{"formula": "MgYZnGa", "sg": "F-43m, cubic", "case": "same cell size and shape as MgYAuGa", "xc": "LDA", "calculated bandgap [eV]": 0.00}
{"formula": "SrCu2O2", "sg": "I4_1/amd, tetragonal", "case": "+1.6% axial strain along [110] at fixed cross-section", "xc": "HSE06", "calculated bandgap [eV]": 3.19, "experiment": "unstrained SrCu2O2 (I41/amd): band gap 3.3 eV (298 K)"}
{"formula": "Zn3CdO4", "sg": "Pmmm", "xc": "vdW-DF2", "calculated bandgap [eV]": 0.00, "experiment": "Zn3CdO4 (alloy, P63mc): band gap 2.46 eV (film, near-band-edge luminescence)"}
{"formula": "NOClF4", "sg": "I4cm, tetragonal", "case": "under an applied pressure of 1.5 GPa", "xc": "r2SCAN+D3(BJ)-ATM", "calculated bandgap [eV]": 2.45}
{"formula": "ordered Ga0.75Al0.25Sb", "sg": "P-43m, cubic", "xc": "GLLB-SC", "calculated bandgap [eV]": 0.65}
{"formula": "Mg3HgS2Se2", "sg": "R3m", "case": "on the lattice of Cd3HgS2Se2", "xc": "HSE06", "calculated bandgap [eV]": 1.92}
{"formula": "Li3TaSSe3", "sg": "R3m, rhombohedral", "xc": "r2SCAN", "calculated bandgap [eV]": 3.05}
{"formula": "magnesium metastannate", "sg": "P2_1/m, monoclinic", "case": "(001) biaxial strain, ε = +1.5%", "xc": "PBEsol+D3", "calculated bandgap [eV]": 1.58, "experiment": "MgSnO3 (phase not stated): optical gap 3.38 eV (film, direct allowed, spray-deposited from 1:1 Mg:Sn solution, annealed at 500 C, Tauc plot)"}
{"formula": "CaZrGeO5", "sg": "C2/c, monoclinic", "xc": "r2SCAN0", "calculated bandgap [eV]": 6.80}
{"formula": "FePb3SeTe3", "sg": "R3m, rhombohedral", "xc": "PBEsol+DMFT", "remark": "not the ground state", "calculated bandgap [eV]": 0.00}
{"formula": "MgCaSe2", "sg": "R3m, rhombohedral", "xc": "HSE06", "calculated bandgap [eV]": 3.44}
{"formula": "magnesium sulphate", "sg": "Pmn2_1, orthorhombic", "case": "same cell size and shape as CdSO4", "xc": "PBEsol", "calculated bandgap [eV]": 4.75}
{"formula": "LuCdPO", "sg": "R-3m, rhombohedral", "xc": "HSE12", "calculated bandgap [eV]": 1.45}
{"formula": "ordered In0.5Ga0.25Al0.25P0.75Sb0.25", "sg": "Cm, monoclinic", "xc": "HSE06", "calculated bandgap [eV]": 0.92}
{"formula": "Mg2SnPb3As4", "sg": "Pm", "xc": "r2SCAN", "calculated bandgap [eV]": 0.00}
{"formula": "AuIn2", "sg": "Fm-3m, cubic", "case": "uniaxial strain ∥ [111]: -0.8%", "xc": "HISS", "calculated bandgap [eV]": 0.00, "experiment": "unstrained AuIn2 (Fm-3m): band gap 0 eV (a metal, no gap)"}